(010)-oriented Cs₂In₂As₂O surface [C2/m], thickness t = 6.5 Å by r²SCAN => computed band gap E_g 1.06 eV
(100)-oriented rutile MgF₂ surface, thickness t = 13.9 Å by GGA-PBEsol => VBM depth below vacuum 9.51 eV
(110)-oriented Na₂LiRhH₆ surface [Fm3̄m], thickness t = 7.6 Å by GW (G₀W₀@r2SCAN) => computed minimum direct band gap 5.281 eV
(112̄0)-oriented AgZn₂Ga surface [R3m], thickness t = 5.8 Å by GGA-PBEsol => γ_surf 0.85 J/m^2
FeGa [R3̄m], substitutional Ru impurity at the Fe site (site 1 of 3), 1/13 substitution by GGA-PBEsol => substitution energy 0.68 eV
MoP [P3m1] by r²SCAN => lattice parameter along the a axis 3.235 angstrom, c 3.182 angstrom
B27-TiB, substitutional Se impurity at the B site, 1/16 substitution by r²SCAN => substitution energy 1.35 eV
Sr₂HfIrO₆ [C2/m] by r2SCAN+rVV10 => density of states N(E) averaged over approximately E_F ± 0.4 eV 0.332 states/eV per atom, spin polarization around the Fermi energy -60.69 %, maximum local spin moment 0.520 μB
Ag₂PbMnCl₆ [R3̄], neutral missing Cl atom, supercell size: 30 atoms by PBE0 (remark: doubtful) => computed widest band gap in the vicinity of the Fermi level 1.687 eV
(001)-oriented Hf₂CuGe surface [P2₁/m], thickness t = 14.0 Å by HSE (remark: doubtful: it includes the strain energy of another functional's geometry) => γ_surf 2.37 J/m^2
Ti₃CuGa₃ [C2/m], neutral Ti on the Ga site (next to 1 Cu, 3 Ga and 7 Ti), 42-atom cell, μ_i = μ_i(pure element) by HSE (remark: doubtful: it includes the strain energy of another functional's geometry) => E_form 1.60 eV
Sn6Ge9Si [Cm], neutral Ge vacancy (site 9 of 9), 32-atom cell by DFT-LDA => density of states N(E) averaged over approximately E_F ± 0.4 eV 0.221 states/eV per atom
SrGa₂Al [Pnma] by GGA-PBEsol => density of states N(E) averaged over approximately E_F ± 0.4 eV 0.312 states/eV per atom
(100)-oriented MnNi₄Ge surface [C2/m], thickness t = 3.7 Å by r²SCAN => spin polarization around the Fermi energy -26.02 %, maximum local spin moment 3.593 μB
CaCr₂Se₄ [P2/m], neutral H interstitial defect, supercell size: 28 atoms by r²SCAN => maximum host-atom displacement 0.152 angstrom
U₂MoWN₈ [I4/mmm] by PBEsol+SOC (remark: doubtful: the cell and its end members may not have kept one structure) => excess enthalpy over a mechanical mixture of P4/mmm UWN₄ and P4/mmm UMoN₄ -1.079 meV/atom
NbTe2Se [Pm] by HSE06+D3(BJ) (remark: doubtful: it includes the strain energy of another functional's geometry) => excess enthalpy over a mechanical mixture of P21/m NbTe₃ and P21/m NbSe₃ 37.98 meV/atom
Hg₅Se₃Te₂ [Imm2] by Stillinger-Weber (force field) (remark: without LO-TO splitting) => highest optical phonon frequency at Γ 210 1/cm
orthorhombic CaSnO₃, substitutional Fe impurity at the Sn site, 1/8 substitution by CAM-B3LYP (remark: doubtful) => computed widest band gap in the vicinity of the Fermi level 4.375 eV [observed: undoped CaSnO3 (Pnma): band gap 4.4 eV (powder, diffuse reflectance)]
Ga₄As₃Sb [Pmm2], neutral missing As atom (site 2 of 2), supercell size: 32 atoms by r2SCAN+D4 => net μ_spin per cell 0.934 μB, maximum local spin moment 0.090 μB
Mg₆Sn₅Bi [C2/m], neutral missing Mg atom (next to 2 Bi, 4 Mg and 6 Sn), supercell size: 24 atoms by GGA-PBEsol => density of states N(E) averaged over approximately E_F ± 0.4 eV 0.415 states/eV per atom
Ag2Cu7 [R-3], (11-20) surface, 9.1 Å film by DFT-LDA (remark: doubtful) => density of states N(E) averaged over approximately E_F ± 0.2 eV 0.326 states/eV per atom
(110)-oriented β-PbO₂ surface [P4₂/mnm], thickness t = 7.1 Å by r²SCAN => electron affinity 7.31 eV
TiCo₂Si, (110) thin film, about 8 Å thick, with nickel in place of the outermost cobalt by HSE (remark: doubtful) => maximum local spin moment 1.512 μB
(100)-oriented FeCoPt surface [I4mm], thickness t = 5.3 Å by r²SCAN (remark: doubtful: it includes the strain energy of another functional's geometry) => γ_surf 1.84 J/m^2
Hf₂B₃ [Cmcm] by HSE => density of states N(E) averaged over approximately E_F ± 0.2 eV 0.179 states/eV per atom
Ti₂Pd₂In, (100) thin film, ≈11-Å-thick layer with the outermost Pd substituted by Pt, indices in the ordered crystal's lattice basis by PBEsol+DMFT => largest lasting magnetic moment of any d shell in the paramagnetic regime 0.549 μB, largest equal-time local magnetic moment of any d shell 1.689 μB, mass enhancement m*/m 1.290
Sc4PdAg3 [P4/mmm], (110) surface, 9.4 Å film by GGA-PBEsol (remark: doubtful: the k-mesh, or the interpolation on it, may be too coarse) => density of states N(E) averaged over approximately E_F ± 0.2 eV 0.942 states/eV per atom
alpha-WO₃ [P4/ncc], substitutional Bi impurity at the W site, 1/8 substitution by r²SCAN => substitution energy 8.46 eV
CaRhN [P4₂/mmc], substitutional Al impurity at the Rh site, 1/8 substitution by HSE => density of states N(E) averaged over approximately E_F ± 0.4 eV 0.266 states/eV per atom
Hf₃ZrO [R3̄m], substitutional Sn impurity at the Zr site, 1/7 substitution by GGA-PBEsol => substitution energy -0.07 eV
(112̄0)-oriented La₆Co₂Pd surface [P3̄1m], thickness t = 10.4 Å by HSE => E_vac − E_F 2.62 eV